Q: What does HSE06 hybrid DFT give for YMoN3 in P21/m?
A: The theoretical band-gap energy is 2.23 eV.

Task: estimate the HSE06 hybrid DFT result for SrAgW2O8 in P-1.
Answer: theoretical band-gap energy 1.64 eV

Q: What does HSE06 hybrid DFT give for KIn2PaCl8 in P2/m?
A: The theoretical band-gap energy is 1.80 eV.

Q: What does HSE06 hybrid DFT give for orthorhombic CsSm2CuSe4 in Cmcm (remark: 4f levels left out)?
A: The theoretical band-gap energy is 1.62 eV.

Experimentally, NaGdS2 (R-3m) has a band gap of 3.76 eV (doped, band edge in photoluminescence excitation).
Task: estimate the HSE06 hybrid DFT result for NaGdS2 in R-3m.
Answer: theoretical band-gap energy 3.22 eV

Task: estimate the HSE06 hybrid DFT result for orthorhombic C4H5BK2O7 in P2_12_12_1.
Answer: theoretical band-gap energy 5.33 eV

Task: estimate the r²SCAN+rVV10 result for TlCaI3 in Cmcm.
Answer: theoretical band-gap energy 3.61 eV

Q: What does HSE06 hybrid DFT give for trigonal Nb2Se3S in P-3m1?
A: The theoretical band-gap energy is 0.00 eV.